r2SCAN run on Mg2GaVP4 in I-4, (100) in-plane biaxial strain of +1% finished: calculated band-gap energy = 0.2 eV
HSE06@PBE run on LiLaMo2O8 in I-4, at 4 GPa finished: calculated band-gap energy = 5.3 eV
GW (G₀W₀@PBE) run on rock salt aluminum nitride, ε_[111] = +2%, uniaxial finished: calculated band-gap energy = 5.6 eV [experiment: unstrained AlN (2H, P63mc): band gap 6.2 eV (300 K)]
HSE06@PBE run on YSeH in P-6m2, +2.4% uniaxial strain along [11-20] finished: calculated band-gap energy = 2.2 eV
PBE run on titanium orthosilicate in P-421m, fixed GeSiO4 cell finished: calculated band-gap energy = 1.7 eV
rSCAN run on InBN2 in R3m finished: calculated band-gap energy = 1.0 eV
SCAN run on HfVO4 in R-3m finished: calculated band-gap energy = 0.0 eV
PBE run on Na2Ba6BiSbO12 in R-3 finished: calculated band-gap energy = 2.4 eV
PBEsol run on α-cristobalite-like carbon dioxide in P41212 finished: calculated band-gap energy = 6.6 eV
PBEsol0 run on AlBN2 in P-6m2, pressure: 2 GPa finished: calculated band-gap energy = 4.0 eV
PBEsol run on hexagonal InGaO3 finished: calculated band-gap energy = 1.5 eV [experiment: InGaO3 (β-Ga2O3 type, C2/m): band gap 3.3 eV (approximate)]
GLLB-SC run on wurtzite ZnSe in P63mc, +1% biaxial strain in the (0001) plane finished: calculated band-gap energy = 2.1 eV [experiment: unstrained ZnSe (wurtzite, P63mc): band gap 2.8 eV]
TPSS run on MoWTe4 in P-6m2 finished: calculated band-gap energy = 0.7 eV
HSE06 run on SrPbTi2O6 in Imm2, ε_[001] = +1.5%, uniaxial finished: calculated band-gap energy = 3.6 eV [experiment: Pb0.5Sr0.5TiO3 (alloy): optical gap 3.55 eV (film)]
HSE06 run on SnGeO2 in P4/nmm finished: calculated band-gap energy = 1.7 eV
PBEsol run on CdSnAs2 in R3m, on the lattice of CdSnP2 finished: calculated band-gap energy = 0.0 eV [experiment: unstrained CdSnAs2 (chalcopyrite, I-42d): band gap 0.26 eV (0 K)]
PBE run on CsP4F13 in I-4 finished: calculated band-gap energy = 4.6 eV
r2SCAN run on perovskite SrBiO3, (001) in-plane biaxial strain of +3% finished: calculated band-gap energy = 0.6 eV
optB86b-vdW run on ZrSSe, 2D form, both in-plane lattice constants changed by +2% finished: calculated band-gap energy = 0.9 eV
GW (G₀W₀@PBE) run on indium monotelluride in P63/mmc (remark: doubtful: the step to a band edge, which was taken from another method's bands, may not hold here) finished: calculated band-gap energy = 0.7 eV [experiment: InTe (P63/mmc): band gap 2.1 eV (film, 1 layer, scanning tunnelling spectroscopy)]
SCAN run on Ni3Pd in P-6m2 finished: calculated band-gap energy = 0.0 eV
SCAN run on W3MoGe3Si5 in Cm, +1.6% uniaxial strain along [001], other dimensions held finished: calculated band-gap energy = 0.0 eV
PBE0@PBE run on aluminum tantalate in P-1, P-1-ordered, unlike-pair fraction 71% finished: calculated band-gap energy = 6.7 eV
PBEsol+D3(BJ) run on Bi2O2Se in I4/mmm, -2.4% uniaxial strain along [001] finished: calculated band-gap energy = 0.4 eV